Task: estimate the r2SCAN result for W<sub>3</sub>Ta (Pmm2).
Answer: λ<sub>e</sub>-ph 0.575 and electronic mean free path at T = 300 K 3.874 nm

Q: What does PET-OMat-S (machine-learned potential) give for body-centered tetragonal In (under biaxial strain of +1.5% in the (100) plane)?
A: The E(ε) − E(0) is 2.450 meV per atom and the mean in-plane stress σ<sub>∥</sub> (positive = tensile) is 0.895 GPa.

Q: What does EAM (force field) give for Ta4Mo (R-3m) (+2.25% uniaxial strain along [11-20])?
A: The average volume per atom is 17.6 Å³ per atom.

Task: estimate the PET-OMat-S (machine-learned potential) result for CuSn (P2<sub>1</sub>/m).
Answer: ΔE<sub>f</sub> 0.02 eV per atom

Q: What does PBEsol give for BaSn<sub>2</sub>Ge<sub>2</sub> (I4/mmm)?
A: The density of states N(E) averaged over approximately E<sub>F</sub> ± 0.2 eV is 0.368 states/eV per atom, the intraband plasma frequency ω<sub>p</sub> (isotropic average) is 4.872 eV, the ab-plane unscreened plasma frequency is 5.268 eV, the intraband plasma frequency ω<sub>p</sub> (E ∥ c) is 3.963 eV, the ⟨ρλ⟩ (orientational average) is 17.56 10⁻¹⁶ Ω m² and the ab-plane ρ × λ is 15.54 10⁻¹⁶ Ω m².

Task: estimate the vdW-DF result for Hf2ZrSnSe4S4 (C2/m).
Answer: calculated bandgap 0.00 eV

Task: estimate the vdW-DF3-opt2 result for TaRe (Pm-3m).
Answer: ΔE<sub>f</sub> -0.41 eV per atom

Q: What does PBEsol give for Ru2CuAl3 (Cmmm)?
A: The lowest Γ-point phonon frequency excluding acoustic modes (imaginary reported as negative) is 132.7 cm-1, the λ<sub>e</sub>-ph is 0.306 and the electronic mean free path at T = 300 K is 14.13 nm.

Task: estimate the PET-OMat-S (machine-learned potential) result for Ti<sub>2</sub>NiAg (Fm-3m).
Answer: average volume per atom 15.6 Å³ per atom

Task: estimate the PBEsol+DMFT result for ZrTaTi<sub>2</sub>Ge<sub>2</sub> (P4mm).
Answer: largest screened d-shell local moment in the paramagnetic phase 0.271 Bohr magnetons, instantaneous d-shell moment (maximum over sites) 1.654 Bohr magnetons and quasiparticle mass enhancement 1/Z 1.218

Q: What does optB88-vdW give for YCuNiP<sub>2</sub> (I-4m2)?
A: The ΔE<sub>f</sub> is -0.81 eV per atom.

Task: estimate the r2SCAN result for ReRh<sub>3</sub> (P6<sub>3</sub>/mmc).
Answer: average volume per atom 13.9 Å³ per atom

Q: What does AM05 give for ZrPtAl (P63/mmc) (remark: doubtful: it includes the strain energy of another functional's geometry)?
A: The ΔE<sub>f</sub> is -0.96 eV per atom.

Task: estimate the v2-sregTM result for InGe<sub>2</sub>NbO<sub>8</sub> (I-4m2) (remark: doubtful).
Answer: hole effective mass m<sub>h</sub>* harmonically averaged over directions 2.775 mₑ

Task: estimate the HSE06 result for LaEuPo<sub>2</sub> (P4/mmm).
Answer: calculated bandgap 0.00 eV

Task: estimate the LDA result for Al<sub>3</sub>Ge (Pm-3m).
Answer: bulk modulus 75 GPa

Q: What does r2SCAN+rVV10 give for ScZrTaO<sub>6</sub> (P4<sub>2</sub>nm)?
A: The average electron effective mass is 1.46 mₑ.

Q: What does r2SCAN give for SrPb2SnTe4 (P4/mmm)?
A: The calculated bandgap is 0.94 eV.

Task: estimate the MVS result for η-AuSn4 (Ccce) (-0.8% uniaxial strain along [100]).
Answer: density of states N(E) averaged over approximately E<sub>F</sub> ± 0.2 eV 0.369 states/eV per atom

Task: estimate the PBEsol result for LaInO<sub>3</sub> (P6<sub>3</sub>/mmc) (uniaxial strain ∥ [11-20]: -3%).
Answer: lowest Γ-point phonon frequency excluding acoustic modes (imaginary reported as negative) 66.12 cm-1, direction-averaged optical dielectric constant 4.604 and orientationally averaged refractive index in the long-wavelength limit 2.146

Task: estimate the evGW0@r2SCAN result for ordered Sc<sub>0.5</sub>Al<sub>0.5</sub>N (P-4m2) (under biaxial strain of -1% in the (001) plane).
Answer: calculated E<sub>g</sub>^dir 4.553 eV

As measured, BaMg2Sb2 (P-3m1) has a = 4.77, c = 8.1 Å (diffraction) and a density of 4.47 g/cm³ (Al2CaSi2 type, X-ray density).
Q: What does r2SCAN give for BaMg<sub>2</sub>Sb<sub>2</sub> (P-3m1)?
A: The cell length a is 4.789 angstrom, the c-axis length is 8.194 angstrom, the mass per unit volume is 4.382 g cm⁻³, the mean nearest-neighbour distance is 3.027 angstrom and the average distance from Ba to its 6 nearest neighbors is 3.538 angstrom.

Task: estimate the r2SCAN+SOC result for Hf<sub>2</sub>Ta<sub>2</sub>CN<sub>3</sub> (P3m1).
Answer: density of states N(E) averaged over approximately E<sub>F</sub> ± 0.2 eV 0.360 states/eV per atom

Task: estimate the SevenNet-0 (machine-learned potential) result for Ti<sub>3</sub>Mn<sub>2</sub>Pd (P4/mmm) (in the unit cell of Hf<sub>3</sub>Mn<sub>2</sub>Pd) (remark: without LO-TO splitting).
Answer: top zone-centre optical mode 198 cm-1

Task: estimate the PBEsol result for RbSnP (R3m).
Answer: hole effective mass m<sub>h</sub>* harmonically averaged over directions 0.273 mₑ, Voigt–Reuss–Hill shear modulus 19.67 GPa, Young's modulus (Voigt–Reuss–Hill average) 48.72 GPa, C<sub>11</sub> 64.47 GPa and C<sub>12</sub> 19.68 GPa

In the lab, Co2MnGa (Fm-3m) shows a = 5.77 Å (L21 full Heusler, 300 K, powder XRD).
Q: What does r2SCAN give for Heusler Co<sub>2</sub>MnGa (Fm-3m)?
A: The cell length a is 5.677 angstrom, the mass per unit volume is 8.807 g cm⁻³, the mean nearest-neighbour distance is 2.458 angstrom, the shortest Ga nearest-neighbour distance is 2.458 angstrom and the maximum distance from Ga to its first-shell neighbors is 2.458 angstrom.

Q: What does LDA give for Hf2Au3Li (P4mm) (on the lattice of Hf2Au3Cu)?
A: The calculated bandgap is 0.00 eV.

Task: estimate the MACE-MPA-0 (machine-learned potential) result for Cs<sub>2</sub>PdH<sub>6</sub> (Fm-3m).
Answer: longitudinal wave velocity of the polycrystalline aggregate 3.079 km/s, polycrystalline shear wave velocity 1.632 km/s and elastic Debye temperature θ<sub>D</sub> 199.8 K

Q: What does PET-OMat-S (machine-learned potential) give for AlGaSb2O8 (P2) (+0.5% biaxial strain in the (001) plane)?
A: The average volume per atom is 10.8 Å³ per atom.

Task: estimate the LDA result for SnB<sub>2</sub>Se<sub>4</sub> (I422).
Answer: ΔE<sub>f</sub> -0.17 eV per atom

Q: What does PBEsol give for wurtzite MgSe (under biaxial strain of +3.6% in the (11-20) plane) (remark: without LO-TO splitting)?
A: The top zone-centre optical mode is 281 cm-1.

Q: What does HSE06 give for Ta<sub>4</sub>WRe (P4/mmm)?
A: The calculated bandgap is 0.00 eV.